DFT results

Compound  Symmetry  System  Method  Volume [Å^3/atom]  measured
cadmoselite (cadmium selenide)  -  +2% axial strain in the [0001] direction  bond-order (force field)  27.9  unstrained CdSe (P63mc): volume 28.05 Å³/atom (diffraction)
Al3As2Sb  C222  -  SevenNet-l3i5 (machine-learned potential)  26.1  -